DFT results

Na2SnGeBr6 (R3) by HISS (remark: doubtful: the cell's symmetry or starting geometry may have kept it from a lower structure) -> lowest optical-branch frequency at the BZ center (negative for an imaginary mode) -72.33 cm^-1
SrCd2PbTeSe3 (Pm, No. 6) by vdW-DF3-opt1 -> harmonic mean of the directional hole effective masses 0.468 m_0
In2AlGaNSb3 (Pmm2, No. 25) by DFT-r2SCAN -> volume 26 Å³/atom
ScAu2Sb (I4/mmm, No. 139) by r2SCAN+SOC -> heat of formation -0.5 eV per atom
MgZn3TeS2Se (Amm2) by optB88-vdW -> volume 24 Å³/atom
half-Heusler TiIrAs by DFT-HSE06 -> calculated smallest direct gap 1.574 eV
Sc3AuIn2 (P4/mmm, No. 123) by DFT-r2SCAN -> density of states within about 0.2 eV of the Fermi energy 0.735 states/eV per atom, intraband plasma frequency ω_p (isotropic average) 3.942 eV, basal-plane Drude plasma energy ħω_p 3.656 eV, ħω_p,c 4.459 eV, mean ρ_0 × λ over crystal directions 14.57 10⁻¹⁶ Ω m², in-plane ρ_0 × λ (⊥ c) 16.67 10⁻¹⁶ Ω m²
Ti3C2N (P-3m1), +2.4% uniaxial strain along [1-100] by DFT (LDA) -> density of states within about 0.2 eV of the Fermi energy 0.244 states/eV per atom
LiZnBiF6 (P3) by r2SCAN+D3(BJ)+SOC -> CBM effective mass 2.09 m_0
CoAs2 (P2_1/c, No. 14) by DFT-PBEsol -> volume 15 Å³/atom [experiment: volume = 15.42 Å³/atom (diffraction)]
ordered Sc0.5Al0.5N (P-4m2, No. 115), under 2 GPa by DFT-r2SCAN -> volume 12 Å³/atom
TaFePtPd (I-4m2), -2% biaxial strain in the (001) plane by PET-OMat-S (machine-learned potential) -> total energy per atom referenced to zero strain 10.71 meV per atom, mean in-plane stress σ_∥ (positive = tensile) -5.862 GPa
InAl4NAs4 (R3m, No. 160) by DFT-PBEsol -> heat of formation -0.3 eV per atom
In2SbAlAs4 (R3m, No. 160) by DFT (LDA) -> calculated band gap 0.0 eV
VRuNi (P-6m2, No. 187) by DFT-PBEsol -> bulk modulus B_0 261 GPa
MgLa2HfO6 (R-3) by DFT-PBEsol -> calculated band gap 4.3 eV
Ag2HgSnSe3S (Cm, No. 8) by DFT-r2SCAN -> mean S–neighbor distance (4 nearest neighbors) 2.524 angstrom, mean Se–neighbor distance (4 nearest neighbors) 2.640 angstrom
Hf2Nb2CN3 (Pmmm) by DFT-r2SCAN (remark: without LO-TO splitting) -> top zone-centre optical mode 657 cm^-1
Ti2GaC (R-3m) by DFT-PBEsol -> Debye temperature (elastic) 592.3 K
In3Al4As7 (R3m, No. 160) by DFT-PBEsol -> bulk modulus B_0 64 GPa
Ti2GaSb3 (P-4m2, No. 115) by PET-OMAD-S (machine-learned potential) -> lowest optical-branch frequency at the BZ center (negative for an imaginary mode) 84.59 cm^-1
HfSeTe (P3m1, No. 156), under 1.5 GPa by r2SCAN+D3(BJ) -> lowest optical-branch frequency at the BZ center (negative for an imaginary mode) 21.21 cm^-1
Zr5TaAu2 (P-4m2, No. 115) by DFT-r2SCAN -> volume 20 Å³/atom
CaAuLi (Imm2, No. 44), under 1.5 GPa by DFT-PBEsol -> calculated band gap 0.0 eV [experiment: CaAuLi (Pnma) at ambient pressure: band gap = 0 eV (metallic, no gap)]